Calculated properties

When carborundum (space group No. 44) (biaxially strained by +3% in the (001) plane) is calculated with PET-OMat-S+D3(BJ) (machine-learned potential), the volume is 12 Å³ per atom. Measurements on unstrained SiC (R3m) find a volume of 10.33 Å³/atom (diffraction).